Computed values

With GGA-PBE, we obtain for ordered TiGe0.5Si1.5 (C222, no. 21) (remark: doubtful: the average over energy may be far from the value at the Fermi level itself, and can even change the other way) a density of states within about 0.4 eV of the Fermi level of 0.365 states/eV per atom.
Calculations on GeBi3InSe7 (P3m1, no. 156) with r²SCAN+rVV10 (remark: doubtful) yield a mean electron mass of 0.18 m_e.
Calculations on ordered Mg0.25Zn0.75O (P3m1, no. 156) (biaxial ε∥ = +1%, (0001) plane) with rigid-ion Morse (force field) yield an energy relative to the unstrained cell of 1.162 meV/atom and a mean in-plane stress, positive in tension of 1.545 GPa.
With GGA-PBE, we obtain for ZnTl2SiS4 (C2/m, no. 12) (in the Tl2ZnTiS4 lattice) a mean electron mass of 0.33 m_e.
Calculations on ordered Al0.75In0.25P (Amm2, no. 38) (+2.25% [100] uniaxial strain, lateral dimensions fixed) with GGA-PBE yield a static permittivity of 11.5.
With GGA-PBE, we obtain for MnCdTe2 (R3m) (spins ferromagnetic) a volume of 33.8 Å³/atom.
Calculations on aluminium nitride (biaxial ε∥ = -1%, (0001) plane) with GGA-PBE (remark: without LO-TO splitting) yield a top optical phonon of 716 cm-1. In experiments on AlN (F-43m), the highest zone-centre phonon is 646 cm⁻¹ (film, infrared spectroscopic ellipsometry).
With GGA-PBEsol, we obtain for Bi2P2Se3 (R-3m, no. 166) an energy of formation of 0.06 eV/atom.
With PET-OMat-S (machine-learned potential), we obtain for CuScPCl (R3m) (remark: doubtful: it includes the strain energy of another functional's geometry) an energy of formation of -0.80 eV/atom.
With GGA-PBEsol, we obtain for In3GaN4 (C2/m) (+1.6% biaxial strain in the (001) plane) an energy relative to the unstrained cell of 6.029 meV/atom and a mean in-plane stress, positive in tension of 5.125 GPa.
With GGA-PBEsol, we obtain for beta′-RuNb (remark: doubtful: the average over energy may be far from the value at the Fermi level itself, and can even change the other way) a density of states within about 0.2 eV of the Fermi level of 1.159 states/eV per atom.
Calculations on NaSb2NbO6 (P4mm, no. 99) with SevenNet-l3i5 (machine-learned potential) yield a volume of 15.9 Å³/atom.
Calculations on MnFe2PtNi8 (Pmmm) with LDA yield a net moment of 1.13 μB/atom.
With PBE+U, we obtain for Os2GdB2 (Fddd, no. 70) a lattice constant a of 6.704 Å, a lattice constant b of 9.012 Å and a lattice constant c of 9.889 Å.
With rev-vdW-DF2, we obtain for trigonal GST147 a lattice constant a of 4.304 Å, a lattice constant c of 23.68 Å, a density of 6.350 g/cm³ and a mean distance to the nearest neighbour of 3.032 Å. Experimentally, it has a = 4.25, c = 23.852 Å (trigonal) and a density of 6.503 g/cm³ (trigonal, calculated from lattice parameters).
Calculations on PbAgN (P6_3mc, no. 186) (in the AgSnN lattice) with SCAN (remark: doubtful) yield a density of states within about 0.2 eV of the Fermi level of 0.041 states/eV per atom.